With PBE, we obtain for Sc5In2N7 in C2/m (C2/m order with 33% unlike pairs) a crystal density of 5.490 g/cm3, an average nearest-neighbor distance ⟨d_NN⟩ of 2.244 Å, an a-axis lattice constant of 10.70 Å, a unit-cell parameter b of 3.232 Å, a unit-cell parameter c of 9.721 Å and a lattice parameter β (conventional cell) of 96.28 deg. With PBEsol, we obtain for InAlPSb in R3m (3 GPa) (remark: doubtful: the gap is so narrow that the bands may be inverted) an electron effective mass of 0.07 m₀. With PBE, we obtain for YScAl4N6 in Cm ((001) in-plane biaxial strain of +1.5%, no out-of-plane cell relaxation) an electron effective mass of 0.43 m₀. Calculations on TiNbO4 in I4_1md with PET-OMat-S (machine-learned potential) yield a K_0 of 198 GPa. With MS2, we obtain for Al3GaO6 in R3 (+2% (0001) biaxial strain) a reciprocal of the direction-averaged inverse hole effective mass of 0.957 m₀. Calculations on pyrochlore In2Ge2O7 (4.5 GPa) with revPBE+D3(BJ) yield a cell volume per atom of 10.6 Å³ per atom. Experimentally, In2Ge2O7 (C2/m) at ambient pressure has a volume of 12.54 Å³/atom (diffraction). With PBE+U, we obtain for BiInCr2O6 in R3 a cell volume per atom of 12.1 Å³ per atom. With PBEsol, we obtain for SiGe in Ama2 (+1.6% [100] uniaxial strain) (remark: without LO-TO splitting) a maximum zone-center phonon frequency (no LO-TO splitting) of 463 cm^-1. Measurements on Si0.5Ge0.5 (diamond-type random alloy, Fd-3m) find a highest zone-centre phonon of 490 cm⁻¹ (film, 300 K, Raman scattering). Calculations on Nb6CN2 in P-3m1 with MACE-MPA-0 (machine-learned potential) yield a VRH shear modulus G of 77.18 GPa, a VRH Young's modulus of 209.2 GPa, an elastic modulus C11 of 399.4 GPa, an elastic modulus C12 of 160.0 GPa, an elastic modulus C13 of 172.2 GPa and an elastic modulus C33 of 363.4 GPa. Calculations on ZrHfCN in R3m (using the TiHfCN cell parameters) with PBEsol yield an average nearest-neighbor distance ⟨d_NN⟩ of 2.199 Å and an average distance from the Zr site to its 6 nearest neighbors of 2.220 Å. Calculations on Ba2PbTiO6 in Pmm2 with r2SCAN (remark: doubtful) yield a reciprocal of the direction-averaged inverse hole effective mass of 2.251 m₀. With SevenNet-0 (machine-learned potential), we obtain for TiZrCN in P4/mmm (+3% [100] uniaxial strain) (remark: without LO-TO splitting) a maximum zone-center phonon frequency (no LO-TO splitting) of 521 cm^-1.